Simulation summary

r2SCAN predicts that KNaBa₂CrRu₂TaO₁₂ (space group Cmme, orthorhombic) has a bulk modulus B of 179 GPa. r2SCAN gives HfNb₂C₃ (space group P6₃mc, hexagonal) (nonmagnetic calculation) a bulk modulus B of 289 GPa. r2SCAN predicts that strontium carbide (SrC₂) (space group P2, monoclinic) has a bulk modulus B of 64 GPa. r2SCAN+U gives SrFe4V2O12 (space group R-3) a bulk modulus B of 135 GPa. r2SCAN predicts that Heusler Fe₂TiAl has a bulk modulus B of 195 GPa. PBEsol gives tetrairon nitride (Fe₄N) (space group Cmce, orthorhombic) a bulk modulus B of 188 GPa. As measured, Fe4N (Pm-3m) has a bulk modulus of 155 GPa (high-pressure X-ray diffraction at room temperature). r2SCAN+U gives NiCr₂ReO₆ (space group R3̄, rhombohedral) a bulk modulus B of 139 GPa. r2SCAN predicts that NiMoN2 (space group P63/mmc) has a bulk modulus B of 254 GPa. r2SCAN predicts that Rh₂IrSn (space group Pmmn, orthorhombic) has a bulk modulus B of 242 GPa. r2SCAN predicts that Li₂RuNbO₆ (space group Pc, monoclinic) has a bulk modulus B of 134 GPa. r2SCAN predicts that ZrTcO4 (space group P-421m) has a bulk modulus B of 230 GPa. r2SCAN+rVV10 predicts that Hg3AsS4Cl (space group P63mc) has a bulk modulus B of 36 GPa. r2SCAN gives Pd₃Te (space group I4̄, tetragonal) a bulk modulus B of 135 GPa. r2SCAN gives AlNb₂O₆ (space group P4₂/mnm, tetragonal) a bulk modulus B of 248 GPa. r2SCAN+U predicts that KSr₂Ti₂OsO₉ (space group P2₁/m, monoclinic) has a bulk modulus B of 187 GPa. r2SCAN gives Zr₂TiVMo₄N₃ (space group P4/mmm, tetragonal) a bulk modulus B of 257 GPa. r2SCAN+rVV10 predicts that RbZnSb (space group P6̄m2, hexagonal) has a bulk modulus B of 30 GPa. r2SCAN+U predicts that CuMnBO3 (space group P1) has a bulk modulus B of 39 GPa. r2SCAN gives Mn₅Ir₃Pd₄ (space group P4/mmm, tetragonal) a bulk modulus B of 177 GPa. r2SCAN predicts that CaFeIrSi₂ (space group I4̄m2, tetragonal) has a bulk modulus B of 123 GPa. r2SCAN+rVV10 gives phosphorus monoxide (PO) (space group P1̄, triclinic) a bulk modulus B of 33 GPa. r2SCAN gives MnCo₂Ge₂ (space group P3̄m1, trigonal) a bulk modulus B of 133 GPa. r2SCAN gives yttrium scandate (YScO₃) (space group Ibca, orthorhombic) a bulk modulus B of 162 GPa. r2SCAN gives Y₂Mn₄GaGe₃ (space group Amm2, orthorhombic) a bulk modulus B of 85 GPa.